compound & space group & case & method & remark & result & expt. \\
\hline
orthorhombic Sc₂SnSb & No. 63 & - & DFT (r2SCAN) & - & cell parameter a 4.239 Å; lattice parameter b 22.56 Å; unit-cell parameter c 4.127 Å; crystal density 5.560 g/cm^3; average distance from each atom to its closest neighbor 2.892 Å & - \\
rhombohedral Ni₂O₃ & No. 166 & external pressure of 4.5 GPa & r²SCAN+rVV10 & - & cell parameter a 2.789 Å; unit-cell parameter c 41.25 Å; crystal density 5.929 g/cm^3; average distance from each atom to its closest neighbor 1.837 Å; average O-site bond length (3 nearest neighbors) 1.841 Å & Ni2O3 (phase not stated) at ambient pressure: density 4.83 g/cm³ \\
orthorhombic Ca₂Zn₄AlSi₃ & No. 21 & - & DFT (PBEsol) & doubtful: the k-mesh, or the interpolation on it, may be too coarse & cell parameter a 5.720 Å; unit-cell parameter c 5.647 Å & - \\
tetragonal PdPtAuZn & No. 139 & - & DFT (r2SCAN) & - & cell parameter a 4.142 Å; unit-cell parameter c 14.13 Å; crystal density 15.45 g/cm^3; average distance from each atom to its closest neighbor 2.663 Å & - \\
Sc2CI2 & P-3m1 & - & HSE06+D3 & - & cell parameter a 3.632 Å; unit-cell parameter c 10.20 Å; crystal density 5.070 g/cm^3; average distance from each atom to its closest neighbor 2.613 Å; shortest Sc–neighbor distance in the first coordination shell 2.405 Å; maximum first-shell Sc–neighbour separation r_max 2.405 Å & - \\
In2SeS & P-6m2 & - & r²SCAN+D3(BJ) & - & cell parameter a 3.947 Å; unit-cell parameter c 16.63 Å; crystal density 5.043 g/cm^3; average distance from each atom to its closest neighbor 2.583 Å & - \\
Ni3AgCuGa3 & Pmm2 & -0.75% biaxial strain in the (100) plane & DFT (r2SCAN) & - & cell parameter a 2.758 Å; lattice parameter b 7.307 Å; unit-cell parameter c 5.125 Å; crystal density 8.947 g/cm^3; average distance from each atom to its closest neighbor 2.449 Å; shortest Ga–neighbor distance in the first coordination shell 2.428 Å & - \\
rhombohedral TiAlO₃ & No. 148 & +1% biaxial strain parallel to (0001) & DFT (r2SCAN) & - & cell parameter a 4.946 Å; unit-cell parameter c 13.67 Å; crystal density 4.225 g/cm^3; average distance from each atom to its closest neighbor 1.895 Å; shortest Al–neighbor distance in the first coordination shell 1.863 Å; maximum first-shell Al–neighbour separation r_max 1.986 Å & - \\
α-WC & - & +2.4% [11̄00] uniaxial strain & DFT (r2SCAN) & - & cell parameter a 2.960 Å; unit-cell parameter c 2.828 Å; crystal density 15.39 g/cm^3; average distance from each atom to its closest neighbor 2.201 Å; shortest W–neighbor distance in the first coordination shell 2.201 Å; maximum first-shell W–neighbour separation r_max 2.222 Å & unstrained WC (P-6m2): a = 2.902, c = 2.831 Å (diffraction), density 15.5 g/cm³ (ceramic, true specific gravity) \\
hexagonal Ti₆GaSi & No. 187 & - & DFT (r2SCAN) & - & cell parameter a 5.658 Å; unit-cell parameter c 4.564 Å; crystal density 5.054 g/cm^3; average distance from each atom to its closest neighbor 2.757 Å & - \\
monoclinic Nb₂NiAs & No. 11 & - & DFT (r2SCAN) & - & cell parameter a 5.117 Å; lattice parameter b 3.608 Å; unit-cell parameter c 7.083 Å; crystal density 8.627 g/cm^3; average distance from each atom to its closest neighbor 2.451 Å; ∠(a, c) of the conventional cell 109.9 deg & - \\
purple plague (AuAl₂) & No. 225 & +2% biaxial strain parallel to (111) & DFT (r2SCAN) & - & cell parameter a 6.054 Å; crystal density 7.516 g/cm^3; average distance from each atom to its closest neighbor 2.598 Å; shortest Au–neighbor distance in the first coordination shell 2.598 Å; maximum first-shell Au–neighbour separation r_max 2.630 Å; lattice strain perpendicular to the (111) planes -1.575 % & unstrained AuAl2 (fcc, Fm-3m): density 7.71 g/cm³ (X-ray density from lattice constant); unstrained AuAl2 (fluorite, Fm-3m): a = 6.012 Å \\
rhombohedral RbBrF₂ & No. 166 & - & DFT (PBEsol) & - & cell parameter a 4.550 Å; unit-cell parameter c 17.98 Å; crystal density 3.143 g/cm^3; average distance from each atom to its closest neighbor 2.188 Å & - \\
orthorhombic Pt₂NiCu₉ & No. 65 & +1.5% biaxial strain parallel to (001) & DFT (r2SCAN) & - & cell parameter a 5.234 Å; lattice parameter b 15.71 Å; unit-cell parameter c 3.545 Å; crystal density 11.63 g/cm^3; average distance from each atom to its closest neighbor 2.538 Å; shortest Cu–neighbor distance in the first coordination shell 2.495 Å & - \\
monoclinic ordered Hf₀.₅Zr₀.₂₅Ti₀.₂₅Se₂ & No. 3 & -1.6% biaxial strain parallel to (100) & r²SCAN+D3(BJ) & - & cell parameter a 6.190 Å; lattice parameter b 7.304 Å; unit-cell parameter c 6.318 Å; crystal density 6.556 g/cm^3; average distance from each atom to its closest neighbor 2.600 Å; shortest Ti–neighbor distance in the first coordination shell 2.560 Å & - \\
Sc4SbS2 & Cmcm & - & DFT (r2SCAN) & - & cell parameter a 3.812 Å; lattice parameter b 12.13 Å; unit-cell parameter c 12.37 Å; crystal density 4.249 g/cm^3; average distance from each atom to its closest neighbor 2.564 Å; shortest Sb–neighbor distance in the first coordination shell 2.882 Å & - \\
orthorhombic Mn₂CoPt₂Pd₃ & No. 38 & external pressure of 10 GPa & DFT (PBEsol) & - & cell parameter a 3.737 Å; lattice parameter b 7.575 Å; unit-cell parameter c 7.478 Å; crystal density 13.78 g/cm^3; average distance from each atom to its closest neighbor 2.602 Å; shortest Pd–neighbor distance in the first coordination shell 2.583 Å & - \\
triclinic AlSeCl₇ & No. 1 & - & r²SCAN+D3(BJ) & - & cell parameter a 6.265 Å; lattice parameter b 8.150 Å; unit-cell parameter c 9.662 Å; crystal density 2.464 g/cm^3; average distance from each atom to its closest neighbor 2.144 Å & - \\
tetragonal Ni₈Zn & No. 139 & +2% [110] uniaxial strain & DFT (PBEsol) & - & cell parameter a 7.443 Å; unit-cell parameter c 3.462 Å; crystal density 9.267 g/cm^3; average distance from each atom to its closest neighbor 2.434 Å; shortest Ni–neighbor distance in the first coordination shell 2.414 Å; maximum first-shell Ni–neighbour separation r_max 2.517 Å & - \\
monoclinic K₂Sn₂O₅ & No. 12 & - & DFT (r2SCAN) & - & cell parameter a 11.84 Å; lattice parameter b 3.907 Å; unit-cell parameter c 7.034 Å; crystal density 4.078 g/cm^3; average distance from each atom to its closest neighbor 2.110 Å; ∠(a, c) of the conventional cell 97.88 deg & - \\
monoclinic MgGeO₃ & No. 11 & external pressure of 2 GPa & HSE06+D3 & - & cell parameter a 5.515 Å; lattice parameter b 2.961 Å; unit-cell parameter c 7.226 Å; crystal density 4.133 g/cm^3; average distance from each atom to its closest neighbor 1.780 Å; shortest O–neighbor distance in the first coordination shell 1.712 Å & MgGeO3 (ilmenite, R-3) at ambient pressure: density 4.97 g/cm³ \\
orthorhombic Co₅Ni₃Pt₂ & No. 38 & - & DFT (r2SCAN) & - & cell parameter a 4.090 Å; lattice parameter b 2.603 Å; unit-cell parameter c 22.10 Å; crystal density 12.15 g/cm^3; average distance from each atom to its closest neighbor 2.487 Å; shortest Ni–neighbor distance in the first coordination shell 2.405 Å & - \\
tetragonal U₄Ir₄TlIn & No. 83 & +2.25% biaxial strain parallel to (001) & DFT (PBEsol) & - & cell parameter a 7.824 Å; unit-cell parameter c 3.336 Å; crystal density 16.59 g/cm^3; average distance from each atom to its closest neighbor 2.832 Å; shortest In–neighbor distance in the first coordination shell 3.023 Å; maximum first-shell In–neighbour separation r_max 3.347 Å & - \\
hexagonal TlPbGeO₃F & No. 187 & external pressure of 5 GPa & hybrid DFT (HSE06) & - & cell parameter a 5.685 Å; unit-cell parameter c 4.615 Å; crystal density 7.087 g/cm^3; average distance from each atom to its closest neighbor 2.017 Å; shortest Pb–neighbor distance in the first coordination shell 2.307 Å; maximum first-shell Pb–neighbour separation r_max 2.307 Å & - \\